Computed values

With PW91, we obtain for antifluorite Rb2Se a computed energy band gap of 2.0 eV.
With RPBE, we obtain for cubic Sr2Si (space group Fm-3m, no. 225) a computed energy band gap of 0.9 eV.
With PBEsol+D3, we obtain for ordered Mg0.5Cd0.5S (space group P-4m2, no. 115) (ε_biax = +2% in the (001) plane) a computed energy band gap of 2.1 eV.
Calculations on SrMg2As2 (space group P-3m1, no. 164) with PBEsol yield a computed energy band gap of 1.2 eV.
With PBE, we obtain for Pt2Al3 (space group P-3m1, no. 164) (ε_biax = -1.5% in the (0001) plane) a computed energy band gap of 0.0 eV.
Measurements on SiO2 (P42/mnm) at ambient pressure find an optical gap of 8.75 eV (single crystal, 290 K, optical absorption threshold). With PBE0@PBE, we obtain for stishovite (SiO2) (space group P42/mnm, no. 136) (at 2.5 GPa) a computed energy band gap of 8.4 eV.
In the lab, GaSb (P63mc) shows a band gap of 0.84 eV (nanostructure, monochromated valence EELS onset). Calculations on wurtzite GaSb (space group P63mc) with PBEsol yield a computed energy band gap of 0.0 eV.
Calculations on Zn2SeS (space group P-4m2) with PBE yield a computed energy band gap of 1.5 eV.
Calculations on Ca3MgO4 (space group Pm-3m) with PBE yield a computed energy band gap of 3.3 eV.
Calculations on Na4ClF3 (space group Pm-3m, no. 221) with r2SCAN yield a computed energy band gap of 6.4 eV.
With LDA (VWN), we obtain for Ta2Mo3 (space group R-3m, no. 166) a computed energy band gap of 0.0 eV.
With PBEsol, we obtain for YTiN2 (space group P4/mmm, no. 123) a computed energy band gap of 0.0 eV.